| Formula | Symmetry | Case | Method | Remark | Result | experimental value |
|---|---|---|---|---|---|---|
| monoclinic Tl2Hg2ZnS4 | C2/c, No. 15 | - | r²SCAN+rVV10 | - | D_calc 7.62 g/cc; cohesive energy E_c 2.71 eV atom⁻¹ | - |
| B-type Sc2O3 | - | - | DFT (r2SCAN) | - | bulk modulus 190 GPa | Sc2O3 (Ia-3): bulk modulus 188 GPa (isothermal) |
| cubic CaPd3O4 | Pm-3n, No. 223 | temperature: 300 | Boltzmann equation in PET-MAD, on a structure that the potential relaxed and DFT didn't | - | Tr(κ_L)/3 at 300 K (BTE, ML interatomic potential) 11.14 W/m-K; lattice thermal conductivity (LTC) along the highest-LTC direction, MLFF-based BTE, 300 K 11.14 W/m-K; κ_L along the lowest-κ direction at 300 K (MLIP, BTE) 11.14 W/m-K; lattice thermal conductivity anisotropy ratio κ_max/κ_min at 300 K (BTE, machine-learned potential) 1.00; isotropic average of κ_l at 300 K in the absence of isotopic disorder (MLFF-based Boltzmann transport calculation) 11.64 W/m-K; avg. phonon linewidth/frequency (300 K, BTE, ML potential) 1.58 % | - |
| half-Heusler MgPtSb | - | - | DFT (r2SCAN) | - | cell volume per atom 20.8 A^3/atom | - |
| orthorhombic CaGeN2 | P212121, No. 19 | - | r²SCAN+U | - | cell volume per atom 13.0 A^3/atom | - |
| cubic LiIn2MoF6 | Fm-3m, No. 225 | - | r²SCAN+U | the magnetic order is undecided | net magnetic moment μ 0.30 μ_B/atom | - |
| Li2Mg12ScAlO16 | P4/mmm | - | r²SCAN+rVV10 | - | formation energy from the elements -3.04 eV atom⁻¹ | - |
| CoMoN2 | P63/mmc | - | DFT (r2SCAN) | - | energy relative to competing phases 102 meV per atom; cohesive energy E_c 5.24 eV atom⁻¹; density of states at the Fermi energy 0.01 per eV per atom | - |